First-principles data

formula	symmetry	case	theory	remark	result	expt.
Pb2SeO4F2	C2/c	P substituting for O (site 1 of 2), 1 in 16	DFT-HSE06	-	theoretical max. energy gap near E$_F$ 1.985 eV; theoretical HOMO-LUMO energy gap ΔE$_{HL}$ 1.985 eV; total spin magnetic moment of the cell 1 μB; largest single-site spin moment (m$_{max}$) 0.459 μB	-
monoclinic Cs$_2$CaCd$_2$O$_4$	C2/m	As-on-O substitution (6-fold site), 1 in 12	DD-PBE0	-	theoretical max. energy gap near E$_F$ 2.023 eV; theoretical HOMO-LUMO energy gap ΔE$_{HL}$ 2.023 eV; total spin magnetic moment of the cell 1 μB; largest single-site spin moment (m$_{max}$) 0.449 μB	-
rhombohedral ScAsO$_3$	R3m	neutral Ne interstitial defect, 35-atom cell	DFT-HSE06	-	theoretical max. energy gap near E$_F$ 5.664 eV; theoretical HOMO-LUMO energy gap ΔE$_{HL}$ 5.664 eV	-
orthorhombic Ag$_2$FeSnSe$_4$	Pmn2$_1$	-	r²SCAN+rVV10	-	theoretical max. energy gap near E$_F$ 0.210 eV; theoretical HOMO-LUMO energy gap ΔE$_{HL}$ 0.210 eV	-
monoclinic In$_3$Ga$_4$P$_5$As$_2$	Cm	neutral P on the As site (next to 1 Ga and 3 In), 42-atom cell	DFT-r2SCAN	-	theoretical max. energy gap near E$_F$ 0.871 eV; theoretical HOMO-LUMO energy gap ΔE$_{HL}$ 0.871 eV	-
rhombohedral CsK$_2$Au$_3$Sb$_2$	R$\bar{3}$m	neutral Cs on the K site, 32-atom cell	SCAN0	-	theoretical max. energy gap near E$_F$ 2.294 eV; theoretical HOMO-LUMO energy gap ΔE$_{HL}$ 2.294 eV	-
cubic BaZrO3	Pm-3m	Sc substituting for Ba, 1 in 8	DFT-PBEsol	-	theoretical max. energy gap near E$_F$ 3.288 eV; theoretical HOMO-LUMO energy gap ΔE$_{HL}$ 0.000 eV	undoped BaZrO3 (perovskite, Pm-3m): band gap 5.0 eV (powder, optical spectroscopy)
monoclinic MgTiTa$_2$O$_8$	C2	neutral O vacancy defect (next to 2 Ta and 1 Ti), 48-atom cell	DFT-r2SCAN	-	theoretical max. energy gap near E$_F$ 2.447 eV; theoretical HOMO-LUMO energy gap ΔE$_{HL}$ 0.781 eV	-
InGaZnO4	R3m	Ir substituting for In, 1 in 7	DFT-HSE06	doubtful	theoretical max. energy gap near E$_F$ 1.679 eV	undoped InGaZnO4 (R-3m): band gap 3.5 eV (single crystal)
orthorhombic ordered Sc$_{0.25}$Ga$_{0.5}$Al$_{0.25}$N	Amm2	-	DFT-HSE06	-	theoretical max. energy gap near E$_F$ 3.666 eV; theoretical HOMO-LUMO energy gap ΔE$_{HL}$ 3.666 eV	-
Na2ZnSn2S6	Fdd2	Sb substituting for Sn, 1 in 8	DFT-PBEsol	doubtful	theoretical max. energy gap near E$_F$ 0.303 eV	undoped Na2ZnSn2S6 (orthorhombic, Fdd2): band gap 2.71 eV
stannite-type ZnCu2GeS4	-	Sc-for-Cu substitution (ScCu), 1 in 8	DFT-HSE06	-	theoretical max. energy gap near E$_F$ 1.103 eV; theoretical HOMO-LUMO energy gap ΔE$_{HL}$ 0.000 eV	undoped ZnCu2GeS4 (stannite, I-42m): band gap 2.25 eV (300 K, direct)